According to HSE, cubic MnCoPtAl (F-43m) has a density of states within about 0.2 eV of the Fermi energy of 0.276 states/eV per atom, a degree of spin polarisation around EF of -0.30 %, a Voigt–Reuss–Hill shear modulus of 79.98 GPa, a polycrystalline Young's modulus (Hill) of 204.2 GPa, an elastic constant C11 of 215.5 GPa and an elastic constant C12 of 120.3 GPa.
At the r²SCAN level, Ta3W6NbCo2 (Immm) (remark: without LO-TO splitting) shows a highest-frequency Γ mode without LO–TO splitting of 251 cm-1.
According to PET-OMat-S (machine-learned potential), monoclinic HfMnAu4 (C2/m) (+1.5% shear strain between [010] and [100]) (remark: without LO-TO splitting) has a highest-frequency Γ mode without LO–TO splitting of 178 cm-1.
According to r²SCAN, cubic CrGe (P213) (+1.5% biaxial strain in the (001) plane, other dimensions held) has a calculated Eg of 0.00 eV.
According to GGA-PBEsol, tetragonal TiNbGa2 (P4/mmm) has a room-temperature resistivity of 17.8 μΩ-cm.
According to r²SCAN+D3(BJ), trigonal Pt3SSe2Te3 (P3m1) has an atomic volume of 22.4 A^3/atom.
At the r²SCAN level, rhombohedral Ga2Sc3N5 (R3m) (remark: without LO-TO splitting) shows a highest-frequency Γ mode without LO–TO splitting of 719 cm-1.
According to CAM-B3LYP, Sc4La3BiO12 (P1) (-2% biaxial strain in the (001) plane) has a calculated lowest direct band-gap energy E_dir of 7.598 eV.
According to LDA+U, scheelite LuVO4 (+1% biaxial strain in the (110) plane) has a calculated Eg of 2.87 eV. In experiments on unstrained LuVO4 (I41/amd), the band gap is 3.79 eV (normal-incidence reflectance maximum).
According to HSE, rock-salt YN (Fm-3m) (+3.6% shear strain between [001] and [110]) has an average nearest-neighbor distance of 2.441 Å, a smallest first-neighbour distance of nitrogen of 2.441 Å and a maximum distance from N to its first-shell neighbors of 2.441 Å.
At the GGA-PBEsol level, tetragonal SrCaO2 (P-4m2) shows an atomic volume of 19.2 A^3/atom.
According to GGA-PBEsol, cubic CaRhCu4 (F-43m) has a density of states within about 0.2 eV of the Fermi energy of 0.402 states/eV per atom, a Voigt–Reuss–Hill shear modulus of 53.67 GPa, a polycrystalline Young's modulus (Hill) of 141.3 GPa, an elastic constant C11 of 191.3 GPa, an elastic constant C12 of 97.02 GPa and an elastic constant C44 of 58.52 GPa.